First-principles data

rhombohedral Hf₁₂SeS₂ (R-3) by r²SCAN → E_form -0.55 eV per atom
rhombohedral LiPt₆Be (R-3) by r²SCAN → shear modulus of elasticity 24 GPa, E 70 GPa
hexagonal GdMgCu (P-62m) by r²SCAN → magnetic moment 2.67 μB per atom; vs measured: saturation moment per atom 2.433 μB (powder, 3 K, vibrating-sample magnetometry at 80 kOe)
monoclinic NdP₅ (P2₁/m) by r²SCAN → E_form -0.66 eV per atom
tetragonal Zn₂TeS (P-4m2) by DD-RSH-CAM with spin-orbit coupling → computed minimum direct energy gap less the fundamental gap with the dielectric-dependent range-separated hybrid DD-RSH-CAM 0.00 eV
triclinic Ca₂Mg(PO₄)₂·2H₂O (P-1) by HSE06 → volume 9.8 Å^3/atom; vs measured: volume 9.77 Å³/atom (diffraction)
trigonal U₅ZrC₃ (P3m1) by r²SCAN → density 15.67 g/cm³, cohesion energy 6.50 eV per atom, density of states at the Fermi level 1.24 per eV per atom
CsClO3 (R3m) by HSE06 → volume 20.9 Å^3/atom; vs measured: volume 19.67 Å³/atom (298 K, diffraction)
cubic MnNiP (F-43m) by r²SCAN → largest atomic magnetic moment 3.62 μB, μ_0M_s 1.16 T, magnitude of the spin polarization at the Fermi level 100 %
triclinic K₂AgBSe₄ (P-1) by PBE → magnetic moment 0.00 μB per atom
monoclinic Li₃Ba₂TaN₄ (C2/c) by r²SCAN → computed direct gap E_g^dir 2.95 eV
Sr2Pt (Pa-3) by PBE → E_form -0.64 eV per atom
CsCl-type LuAu by r²SCAN → density 14.36 g/cm³, E_hull (compound itself excluded from the hull) 17 meV per atom, cohesion energy 4.79 eV per atom, density of states at the Fermi level 0.45 per eV per atom
orthorhombic SrPdSb (Pnma) by r²SCAN+rVV10 → E_form -0.99 eV per atom
spinel Y₂CdS₄ by r²SCAN+rVV10 → E_form -1.95 eV per atom
monoclinic AgBS₃ (P2₁/c) by PBEsol → volume 18.9 Å^3/atom
Li2BaSnSe4 (I-42m) by PBE → magnetic moment 0.00 μB per atom
monoclinic AgPbI₃ (P2₁/m) by r²SCAN+rVV10 → computed VBM–CBM gap 2.75 eV
triclinic LaGdI₅Br (P1) by r²SCAN+rVV10 (remark: the magnetic order is undecided) → magnetic moment 0.88 μB per atom
tetragonal EuIF (P4/nmm) by r²SCAN+rVV10 (remark: the magnetic order is undecided) → largest atomic magnetic moment 6.77 μB, μ_0M_s 1.06 T, E(lowest non-FM order) − E(FM) 0.0 meV per magnetic atom
monoclinic K₂MnI₆ (P2₁/c) by r²SCAN+rVV10 → volume 37.2 Å^3/atom
orthorhombic K₂ZnI₄ (dipotassium tetraiodozincate) (Cmcm) by HSE06 → computed VBM–CBM gap 4.09 eV
orthorhombic NaNO₃ (nitrate of soda) (Fdd2) by r²SCAN → magnetic moment 0.00 μB per atom
rhombohedral NiVO₃ (R-3) by r²SCAN+rVV10 (remark: the magnetic order is undecided) → magnetic moment 0.00 μB per atom
double perovskite Sr₂CrOsO₆ (R-3) by HSE06 → computed VBM–CBM gap 2.22 eV
ZnFeInO4 (R3m) by r²SCAN+U+rVV10 → largest atomic magnetic moment 3.81 μB, μ_0M_s 0.00 T, E(lowest non-FM order) − E(FM) -201 meV per magnetic atom
BaPdP2 (Cmcm) by r²SCAN → E_form -0.94 eV per atom
orthorhombic LiFeF₄ (Cmmm) by r²SCAN+U → E_form -2.81 eV per atom
monoclinic AlBO₃ (aluminium orthoborate) (C2/c) by r²SCAN → volume 7.5 Å^3/atom; vs measured: AlBO3 (R-3c): volume 7.91 Å³/atom (diffraction)
hexagonal La₂Co₂Cl (P-6m2) by r²SCAN → density 6.15 g/cm³
tetragonal K₂SrSn₄ (I4/mcm) by r²SCAN → magnetic moment 0.00 μB per atom
orthorhombic CdSO₄ (cadmium(II) sulfate) (Cmcm) by HSE06 → computed direct gap E_g^dir 5.54 eV